Simulation summary

In the lab, Re (hcp, P63/mmc) at ambient pressure shows a density of 21.03 g/cm³. In the lab, Re (hexagonal, P63/mmc) at ambient pressure shows a = 2.76, c = 4.458 Å. We ran PBEsol on hcp Re (pressure: 10 GPa) and found that its a-axis lattice constant is 2.729 Å, its unit-cell edge length c is 4.406 Å, its ρ is 21.76 g/cm³, its average nearest-neighbor distance is 2.708 Å, its minimum first-shell distance around Re is 2.708 Å and its maximum first-shell bond length around rhenium is 2.729 Å. We ran HSE06 on antifluorite Rb2Se (pressure: 1 GPa) and found that its theoretical direct band gap is 3.330 eV. We ran PBE on MgZnO2 (space group P-6m2) (-2% isotropic strain within the (0001) plane) and found that its hole effective mass (harmonic mean over directions) is 1.020 mₑ. We ran LAK on KLaO2 (space group R-3m) (remark: doubtful: it includes the strain energy of another functional's geometry) and found that its E_form is -3.0 eV atom⁻¹. When Al3P2N (space group P3m1) is calculated with PET-OMat-S (machine-learned potential), the elastic modulus C44 is 42.67 GPa, the Poisson's ratio from the Hill-averaged bulk and shear moduli is 0.295, the empirical Vickers hardness estimate is 6.811 GPa, the polycrystalline longitudinal sound velocity is 7.841 km s⁻¹, the S-wave velocity of the polycrystalline material is 4.226 km s⁻¹ and the Debye temperature derived from elastic moduli is 544.2 K. When NbTaAl2 (space group I4/mmm) is calculated with PET-OMAD-S (machine-learned potential) (remark: without LO-TO splitting), the highest Γ-point phonon frequency is 317 cm⁻¹. As measured, CaCN2 (R-3m) has a = 3.68, c = 14.88 Å (F5_1 type) and a density of 2.29 g/cm³ (given as specific gravity). We ran r2SCAN on CaCN2 (space group R-3m) and found that its a-axis lattice constant is 3.689 Å, its unit-cell edge length c is 14.83 Å, its ρ is 2.284 g/cm³ and its average nearest-neighbor distance is 1.539 Å. As measured, ZnSe (F-43m) has a shear modulus of 29.1 GPa and a Young's modulus of 70 GPa. We ran PBEsol on wurtzite ZnSe and found that its Voigt–Reuss–Hill shear modulus is 28.11 GPa, its Young's modulus (Voigt–Reuss–Hill average) is 73.78 GPa, its elastic modulus C11 is 105.8 GPa, its elastic modulus C12 is 50.57 GPa and its elastic modulus C13 is 38.28 GPa. We ran PBEsol on YScAl2N4 (space group R-3m) and found that its Debye temperature derived from elastic moduli is 777.6 K. Experimentally, AlAg (R-3m) has a volume of 17.18 Å³/atom (diffraction). We ran PET-OMAD-S (machine-learned potential) on AlAg (space group P4/mmm) and found that its volume is 16 Å3/atom. Experiment gives ZrIr3 (Pm-3m) a volume of 15.33 Å³/atom (diffraction). When Cu3Au-type ZrIr3 is calculated with PBE, the volume is 16 Å3/atom. When B2 ScMg (space group Pm-3m) is calculated with PBEsol, the elastic modulus C44 is 56.26 GPa, the Drude plasma energy ħω_p averaged over directions is 4.269 eV, the ρ × λ (directional average) is 10.02 10⁻¹⁶ Ω m² and the Poisson's ratio from the Hill-averaged bulk and shear moduli is 0.257. Measurements on unstrained Sn (I41/amd) find a volume of 27.06 Å³/atom (298 K, diffraction). We ran SevenNet-0 (machine-learned potential) on β-Sn (space group I41/amd) (+4.5% biaxial strain in the (001) plane) and found that its volume is 30 Å3/atom. When BeS (space group F-43m) (on the lattice of BeSe) is calculated with GW (G0W0@PBEsol), the theoretical direct band gap is 5.936 eV. When CsK3H4 (space group Pm-3m) is calculated with PBEsol, the electron effective mass is 0.51 mₑ. When cubic BAs (space group F-43m) (-1.5% isotropic strain within the (001) plane) is calculated with revPBE, the hole effective mass (harmonic mean over directions) is 0.230 mₑ. When Cs2SeCl6 (space group Fm-3m) is calculated with PBEsol, the hole effective mass (harmonic mean over directions) is 2.331 mₑ. Measurements on GaP (F-43m) at ambient pressure find a hole mass of 0.5 m_e (298 K). When zinc-blende GaP (space group F-43m) (at 1 GPa) is calculated with MS2, the hole effective mass (harmonic mean over directions) is 0.236 mₑ. We ran HSE06@PBE on GaBP2 (space group P3m1) (at 3 GPa) and found that its theoretical direct band gap is 1.912 eV. We ran PBEsol on NiAs-type ScTe (space group P63/mmc) and found that its in-plane ρ0 × λ (⊥ c) is 21.93 10⁻¹⁶ Ω m² and its ρ0 × λ (∥ c) is 12.36 10⁻¹⁶ Ω m². When L12 AuCu3 is calculated with vdW-DF2 (remark: doubtful), the mean Fermi velocity ⟨vF⟩ is 9.238 10⁵ m/s. Experimentally, unstrained PbSe (Fm-3m) has a hole mass of 0.34 m_e (300 K). We ran PBEsol on rock-salt PbSe (uniaxially strained by +2.4% along [001]) (remark: doubtful: the gap is so narrow that the bands may be inverted) and found that its hole effective mass (harmonic mean over directions) is 0.099 mₑ. Measurements on NbC (Fm-3m) find a volume of 11.16 Å³/atom (diffraction). When NbC (space group P-6m2) is calculated with optB88-vdW, the volume is 12 Å3/atom. We ran PBEsol on Ni3Si (space group Pm-3m) (-1.6% uniaxial strain along [110]) and found that its mean Fermi velocity ⟨vF⟩ is 1.704 10⁵ m/s, its Drude plasma energy ħω_p averaged over directions is 1.841 eV, its ρ × λ (directional average) is 24.77 10⁻¹⁶ Ω m², its energy difference ΔE with respect to the unstrained lattice is 2.845 meV atom⁻¹ and its uniaxial stress (+ tensile, − compressive) is -5.685 GPa.